Formula; Space group; Case; Method; Bulk modulus [GPa]; lab value
cubic BSb (boron antimonide); F-43m, cubic; -; PET-OMAD-S (machine-learned potential); 99; -
wurtzite BeO; P63mc; at 5 GPa; PBEsol; 238; BeO (P63mc) at ambient pressure: bulk modulus = 212 GPa